| Compound | Symmetry | System | lab value | Method | Result |
|---|---|---|---|---|---|
| ordered Sn0.25Si0.75 | No. 160 | +0.5% uniaxial strain along [11-20] | - | AM05 | lowest optical phonon at the zone centre (negative if imaginary) 75.29 cm⁻¹ |
| InGa3Al2N6 | No. 8 | - | - | MACE-MPA-0 (machine-learned potential) | formation energy -0.72 eV per atom |
| Gd3Cu6Ga2 | Im-3m | - | - | PBE+U | largest spin moment on one atom 6.960 μB |
| Hf4Co7Ge6 | Im-3m | - | - | PBE+rVV10L | theoretical band gap 0.00 eV |
| cubic titanium carbide | - | at 5 GPa | TiC (Fm-3m) at ambient pressure: volume = 10.13 Å³/atom (diffraction) | GFN1-xTB (tight binding) | volume 9.6 Å³ per atom |
| Mg2CdZnS4 | No. 8 | - | - | MACE-MPA-0 (machine-learned potential) | volume 23.1 Å³ per atom |
| ordered Mg0.5Zn0.5O | No. 26 | - | Mg0.5Zn0.5O (alloy, P63mc): band gap = 4.5 eV (film) | LDA (VWN) | theoretical band gap 2.07 eV |
| SnSi3O8 | C2/m | -2% uniaxial strain along [010] | - | PBEsol | longest distance from Si to its first shell of neighbours 1.901 Å; mean transverse strain 0.653 % |
| Sc3InGa2N6 | No. 156 | - | - | r²SCAN | lowest optical phonon at the zone centre (negative if imaginary) 75.49 cm⁻¹; mean electronic relative permittivity 8.418; long-wavelength refractive index (mean over directions) 2.901 |
| TiGe2N4 | No. 160 | - | - | PET-MAD-S 1.6 (machine-learned potential) | formation energy -0.53 eV per atom |
| Pb2Cr2Te5 | No. 164 | - | - | LDA | magnetic moment 0.70 μB per atom |
| Hf3NbO8 | Cmmm | - | - | r²SCAN | density 9.921 g/cm³; mean distance to the nearest neighbour 2.169 Å; lattice constant a 7.114 Å; lattice constant b 10.03 Å; lattice constant c 3.548 Å; mean distance from the Nb site to its 8 nearest neighbours 2.166 Å |